RbCrO3Cl (P21/c): theory against experiment

Volume. Calculations give 20.37 Å³/atom with r²SCAN. Experiment gives 20.33 Å³/atom (diffraction).